Calculated properties

Within r²SCAN, perovskite LaYO3 (external pressure of 6 GPa) is found to have a lowest optical phonon at the zone centre (negative if imaginary) of 74.83 cm⁻¹, a mean electronic relative permittivity of 4.279 and a long-wavelength refractive index (mean over directions) of 2.068.
Within HSE06, FrTl2NbS4 (space group I-42m) (+1.6% uniaxial strain along [110], other dimensions held) is found to have a computed smallest direct gap of 3.396 eV.
Within PBEsol, Y3PdZn2 (space group P-3m1) is found to have a computed band gap of 0.0 eV.
Within r²SCAN, Hf2AuC (space group R3m) is found to have a density of states within about 0.2 eV of the Fermi level of 0.881 states/eV per atom, a mean Fermi velocity of 2.875 10⁵ m/s, a Drude plasma energy (mean over directions) of 4.332 eV, a Drude plasma energy (in the basal plane) of 4.870 eV, a Drude plasma energy (along c) of 2.977 eV and a resistivity times mean free path, ρλ (mean over directions) of 9.959 10⁻¹⁶ Ω m².
Within LDA, MoSn2 (space group #140) is found to have a computed band gap of 0.0 eV.
Within LDA, Hf4RhAu (space group P4/mmm) is found to have a volume of 18 Å³/atom.
Within r2SCAN+rVV10, Sn2ZrSiO6 (space group R3) is found to have a formation energy of -2.5 eV/atom.
Within PBEsol, PbSn2ZnS4 (space group #8) (under biaxial strain of -1.5% in the (100) plane) (remark: without LO-TO splitting) is found to have a highest zone-center phonon frequency of 314 cm-1.
Sn3S5Se (space group #8) was studied in HSE06+D3(BJ), where its computed band gap equals 1.9 eV.
Within SOGGA, CuTl3Sb2Te2 (space group #115) is found to have a volume of 33 Å³/atom.
Sb3Se2 (space group R-3m) (-3.6% biaxial strain in the (0001) plane, other dimensions held) was studied in GAM (remark: without LO-TO splitting), where its highest zone-center phonon frequency equals 190 cm-1.
Ca2HfZrSb4 (space group #10) was studied in HSE06 (remark: without LO-TO splitting), where its highest zone-center phonon frequency equals 202 cm-1.
La4Y2O9 (space group #164) was studied in DD-RSH-CAM, where its computed smallest direct gap equals 6.595 eV.
Within MACE-MPA-0 (machine-learned potential), InGa6N4Sb3 (space group #8) is found to have a shear modulus (Hill average) of 15.69 GPa, a Young's modulus (Hill average) of 42.75 GPa, a Poisson's ratio (Hill average) of 0.362, a longitudinal speed of sound in a polycrystal of 3.476 km/s, a transverse speed of sound in a polycrystal of 1.616 km/s and an elastic Debye temperature of 203.6 K.
Within LDA, Sc4Ir2Pt (space group #166) (remark: doubtful: it includes the strain energy of another functional's geometry) is found to have a formation energy of -1.0 eV/atom.
TiAl3-type VPt3 (-0.75% uniaxial strain parallel to [110]) was studied in r²SCAN, where its mean transverse strain equals 0.194 %.
Within r²SCAN, HgCd5S3Se3 (space group #156) is found to have a computed smallest direct gap of 0.697 eV.
MgZn2O3 (space group #139) (under biaxial strain of +1.5% in the (001) plane) was studied in DD-RSH-CAM, where its computed band gap equals 4.6 eV. Experiment gives MgZn2O3 (alloy, P63mc) a band gap of 3.99 eV (film, optical transmission).
Within r²SCAN, wurtzite ZnTe (space group P63mc) is found to have a computed smallest direct gap of 1.827 eV. In experiments on ZnTe (P63mc), the band gap is 2.3 eV (nanostructure, micro-photoluminescence of single nanowires at room temperature).
Within PBEsol, ordered Mg0.5Hg0.5F2 (space group #123) is found to have a formation energy of -2.4 eV/atom.
CaHfPt2Al (space group #119) was studied in r²SCAN, where its formation energy equals -1.0 eV/atom.
Within HSE06, ordered Mg0.5Zn0.5Te (space group #160) is found to have a computed band gap of 2.3 eV.
KCuCl2 (space group #122) was studied in PBEsol, where its static dielectric constant equals 9.
Within BEEF-vdW, PtN2O2 (space group R-3m) is found to have a shear modulus (Hill average) of 21.47 GPa, a Young's modulus (Hill average) of 53.83 GPa, an elastic constant C11 of 174.1 GPa, an elastic constant C12 of 41.19 GPa and an elastic constant C13 of 6.79 GPa.
Nb5CN4 (space group #187) was studied in SCAN (remark: doubtful: it includes the strain energy of another functional's geometry), where its formation energy equals -1.2 eV/atom.
Pd3Zn (space group #221) was studied in r²SCAN, where its density equals 11.01 g/cm³, its mean distance to the nearest neighbour equals 2.738 Å, its lattice constant a equals 3.872 Å and its mean distance from the Zn site to its 12 nearest neighbours equals 2.738 Å.
In4Al2P3Sb3 (space group #156) was studied in mBEEF, where its formation energy equals -0.3 eV/atom.
ZnYSn2 (space group #123) was studied in HSE06, where its elastic constant C44 equals 21.84 GPa, its Poisson's ratio (Hill average) equals 0.342, its longitudinal speed of sound in a polycrystal equals 3.698 km/s, its transverse speed of sound in a polycrystal equals 1.814 km/s and its elastic Debye temperature equals 212.7 K.
Within vdW-DF3-opt2, Sc3NiCu2 (space group Cmmm) (+3% biaxial strain in the (001) plane) is found to have a computed band gap of 0.0 eV.
Sr2LaFeO6 (space group #225) was studied in SCAN (remark: not the ground state), where its volume equals 14 Å³/atom.
CuGaTeS (space group #9) was studied in PBEsol, where its longitudinal speed of sound in a polycrystal equals 4.503 km/s, its transverse speed of sound in a polycrystal equals 2.396 km/s and its elastic Debye temperature equals 283.8 K.
Zn6ZrO8 (space group #225) was studied in MACE-MPA-0 (machine-learned potential), where its volume equals 11 Å³/atom.